DFT results

1. AlBN2 in Pmn21, at 16 GPa: HSE06 hybrid DFT calculated smallest direct gap 6.199 eV
2. RbMgN3O6 in #146, fixed CsMgN3O6 cell: PBE0 calculated smallest direct gap 5.478 eV
3. cubic Na2S: LDA (VWN) calculated smallest direct gap 2.299 eV
4. InAl2Se3 in C2/m, on the lattice of InAl2Te3: DD-r²SCANH calculated smallest direct gap 2.406 eV
5. Sc2InAlN4 in #12, uniaxially strained by -1.6% along [100]: B1WC calculated smallest direct gap 3.022 eV
6. InTe in #160, biaxially strained by -4.5% in the (0001) plane, cell otherwise fixed: MVS calculated smallest direct gap 2.622 eV [measured: unstrained InTe (tetragonal TlSe-type, I4/mcm): band gap 0.4 eV (77 K, scanning tunnelling spectroscopy)]
7. Mg2SeTe in R-3m: MGGAC calculated smallest direct gap 2.480 eV
8. Ruddlesden-Popper Ba2SnO4, uniaxially strained by +1.5% along [100]: DD-r²SCANH calculated smallest direct gap 5.618 eV
9. Pd2Cl5F3 in Cm: HSE06 hybrid DFT calculated smallest direct gap 1.524 eV
10. Hg2Mg4SeTe5 in P3m1, -0.8% uniaxial strain along [11-20]: evGW@r²SCAN calculated smallest direct gap 0.840 eV
11. NSe in C2/c, at 2 GPa: HSE12s calculated smallest direct gap 2.564 eV
12. Na3SbSe4 in I-42m: HSE06 hybrid DFT calculated smallest direct gap 2.644 eV
13. Cs3NaAuI2Cl in #6: DD-r²SCANH calculated smallest direct gap 5.316 eV
14. LiLa2AuO2Se2 in #115, biaxially strained by +1.6% in the (001) plane: GGA-PBEsol calculated smallest direct gap 1.186 eV
15. Na3TeF in #221, P = 2 GPa: HSE06 hybrid DFT calculated smallest direct gap 3.777 eV
16. Cd5ZnS4Se2 in #25: RS-DDH calculated smallest direct gap 2.103 eV
17. Pb4S3Se in #59: HSE06 hybrid DFT calculated smallest direct gap 1.823 eV
18. CdZn3Se3Te in #156: HSE06 hybrid DFT calculated smallest direct gap 0.704 eV
19. KRhSe2 in R-3m: HSE06 hybrid DFT calculated smallest direct gap 1.960 eV
20. RbLiBr2 in Immm, at 6 GPa: GGA-PBEsol calculated smallest direct gap 4.317 eV
21. MgZnSe2 in #160: DD-PBE0+SOC calculated smallest direct gap 2.820 eV
22. InAl3AsSb3 in #8, P = 2 GPa: r²SCAN+D3(BJ) calculated smallest direct gap 0.876 eV
23. GaAlS3 in Cc, +0.5% uniaxial strain along [001]: SOGGA11-X calculated smallest direct gap 5.272 eV
24. Zn2TiSnO6 in R3, on the lattice of Zn2HfSnO6: rev-vdW-DF2 calculated smallest direct gap 2.618 eV